DFT results

| Formula | Symmetry | Case | Theory | Remark | Result | experiment |
|---|---|---|---|---|---|---|
| In2ZnSe4 | Aem2 | - | PBEsol | - | V/N 26.4 Å³ per atom | In2ZnSe4 (I-4): volume = 26.60 Å³/atom (diffraction) |
| InNbYC | P6_3mc | - | r²SCAN | - | formation energy per atom -0.55 eV atom⁻¹ | - |
| h-BN | P63/mmc | +2% biaxial strain in the (0001) plane, other dimensions held | LDA | doubtful | directionally averaged hole effective mass (harmonic mean) 0.921 m_e | - |
| NbTiC2 | R-3m | - | PBE | - | D(E) averaged from about 0.2 eV below to about 0.2 eV above E_F 0.320 states/eV per atom; average v_F 6.074 10⁵ m/s | - |
| Ag8LuNaSb4 | C2/m | - | PET-OMAD-S (machine-learned potential) | - | G_H 14.84 GPa; modulus of elasticity (Hill average) 41.40 GPa | - |
| PtLi2O2 | Immm | - | HSE06 | - | calculated bandgap 3.57 eV | - |
| Pb3SnSSe2Te | Pmm2 | - | PBEsol | - | density 7.718 g cm⁻³; mean nearest-neighbour distance 2.991 Å | - |
| ordered TiW0.5Mo0.5Si2 | Pm | - | PET-MAD-S 1.6 (machine-learned potential) | doubtful: it relaxed to a cell whose proportions differ from the given one's by over 8%; without LO-TO splitting | highest phonon wavenumber at q = 0 (without LO–TO splitting) 457 cm-1 | - |
| ordered Sn0.5Si0.5C | P3m1 | - | LDA | - | bulk modulus B 180 GPa | - |
| NbZrN2 | Imma | - | PBE | - | V/N 11.5 Å³ per atom | - |
| Al5CuCo2 | Pm | - | PBEsol | - | D(E) averaged from about 0.2 eV below to about 0.2 eV above E_F 0.385 states/eV per atom | - |
| In4NAs3 | R3m | biaxial ε_∥ = -1.2%, (10-10) plane | LDA | - | D(E) averaged from about 0.2 eV below to about 0.2 eV above E_F 0.097 states/eV per atom; E(ε) − E(0) 2.360 meV atom⁻¹; avg. in-plane stress (+ = tension) -1.328 GPa | - |
| CdZn4Te5 | R3m | - | Stillinger-Weber (force field) | - | V/N 29.4 Å³ per atom | - |
| ordered Zr0.5Ti0.5Si | Pmn2_1 | uniaxial strain ∥ [010]: -1.5% | r²SCAN | - | distance from Ti to its farthest first-shell neighbor 2.765 Å; average strain perpendicular to the loading direction 0.407 % | - |
| MgSiO3 | Cm | biaxial ε_∥ = -1.5%, (100) plane | rigid-ion Morse (force field) | - | E(ε) − E(0) 2.556 meV atom⁻¹; avg. in-plane stress (+ = tension) -2.743 GPa | - |
| ordered Sn0.5Ge0.125Si0.375 | R3m | biaxial ε_∥ = +0.5%, (0001) plane | PBEsol | - | cell length a 4.245 Å; lattice parameter c 42.10 Å; density 4.790 g cm⁻³; mean nearest-neighbour distance 2.558 Å; minimum first-shell coordination distance d_min of Ge 2.535 Å; distance from Ge to its farthest first-shell neighbor 2.647 Å | - |
| LaMn3Si2 | P6/mmm | spins alternating (0001) planes | WC | - | D(E) averaged from about 0.4 eV below to about 0.4 eV above E_F 1.034 states/eV per atom; maximum site-projected spin moment 1.749 Bohr magnetons | - |
| Cs2PtGe2 | P-3m1 | - | PBE | - | formation energy per atom -0.12 eV atom⁻¹ | - |
| MnK2F6 | Fm-3m | with the lattice vectors of Rb2MnF6 | HSE06 | - | magnetization M 0.33 μB/atom | - |
| AlInScN3 | Imm2 | uniaxial strain ∥ [100]: -1.5% | PBE | - | V/N 11.0 Å³ per atom | - |
| TiO2 | - | isolated sheet | HSE06 | - | calculated bandgap 4.45 eV | - |
| sulvanite Cu3NbSe4 | P-43m | - | PBEsol | - | V/N 21.9 Å³ per atom | - |
| SnCa2PCl3 | P4/mmm | - | r²SCAN | - | formation energy per atom -1.71 eV atom⁻¹ | - |
| Ni6CoMn | P4/mmm | biaxial ε_∥ = +1.6%, (001) plane | PBEsol | - | (001) out-of-plane strain -1.830 % | - |